Simulation summary

Task: estimate the r²SCAN result for K2Cu3MgF12 in R-3m.
Answer: DOS at the Fermi level 0.24 per eV per atom

Task: estimate the r²SCAN result for Sc2PtAl in Pmm2.
Answer: Sc 3d PDOS per atom integrated over occupied states 1.9, occupied Sc 3d band center relative to the Fermi level -2.30 eV, Pt 5d PDOS per atom integrated over occupied states 8.9, occupied Pt 5d band center relative to the Fermi level -3.75 eV, Al 3p PDOS per atom integrated over occupied states 2.6 and occupied Al 3p band center relative to the Fermi level -2.66 eV

Task: estimate the r²SCAN+rVV10 result for tellurium tetrachloride (TeCl4) in C2/c.
Answer: mean atomic volume 29.2 Å³ per atom
As measured, it has a volume of 29.59 Å³/atom (173 K, diffraction).

Q: What does r²SCAN give for Y4PNSe2 in P2/m?
A: The unscreened Drude ħω_p is 3.48 eV, the smallest principal Drude plasma energy ħω_p is 2.77 eV, the lowest plasmon excitation energy is 16.60 eV, the α_s (opaque sample) is 62 %, the daylight transmittance of a 10 nm film is 71 % and the spectral width of the indefinite-permittivity range is 0.00 eV.

Task: estimate the r²SCAN+rVV10 result for AgAu2F12 in P-1.
Answer: highest spin moment in any atom-centred sphere 0.56 μB

Task: estimate the r²SCAN result for Ca3MgPt8 in R3m.
Answer: Pt 5d PDOS per atom integrated over occupied states 9.1 and occupied Pt 5d band center relative to the Fermi level -3.40 eV

Q: What does HSE06 give for Cu6Zn3Sn3Se4S8 in Cm?
A: The computed lowest direct bandgap is 0.93 eV, the bandgap calculated with spin–orbit coupling (SOC) is 0.92 eV and the computed lowest direct energy gap with spin–orbit effects is 0.92 eV.

Q: What does r²SCAN give for YPd15Sb4 in P4/mmm?
A: The mean atomic volume is 16.4 Å³ per atom.